Simulation summary

crystal	space group	case	theory	result	lab value
SbInNi$_{2}$O$_{6}$	R3	-	SCAN	net magnetic moment 0.00 μB per atom	-
brookite TiO$_{2}$	-	-	GFN1-xTB (tight binding)	volume 9.6 Å³ per atom	volume = 10.72 Å³/atom (diffraction)
wurtzite-stannite Cu2CdGeS4	Pmn21	-	DFT-PBEsol	volume 19.5 Å³ per atom	volume = 19.85 Å³/atom (diffraction)
SnSb2Te4	I-4m2	-1% uniaxial strain along [001]	DFT-PBEsol	energy relative to the unstrained cell 0.844 meV/atom; uniaxial stress, positive in tension -0.910 GPa	-
HgCd$_{6}$SeTe$_{6}$	Cm	-	Stillinger-Weber (force field)	shear modulus (Hill average) 20.20 GPa; Young's modulus (Hill average) 52.55 GPa; Poisson's ratio (Hill average) 0.301; longitudinal speed of sound in a polycrystal 3.386 km/s; transverse speed of sound in a polycrystal 1.807 km/s; elastic Debye temperature 187.4 K	-
Ru$_{3}$LuC	Pm-3m	ε$_{biax}$ = +2.4% in the (110) plane	SevenNet-0 (machine-learned potential)	volume 14.4 Å³ per atom	-
2H-GaAgO$_{2}$	P6$_{3}$/mmc	(0001) in-plane biaxial strain of -3.6%, no out-of-plane cell relaxation	DFT-PBE	mean electron effective mass 0.32 electron masses	-
Al2AsSb	P3m1	-	MACE-MPA-0 (machine-learned potential)	lowest optical phonon at the zone centre (negative if imaginary) 34.92 cm⁻¹	-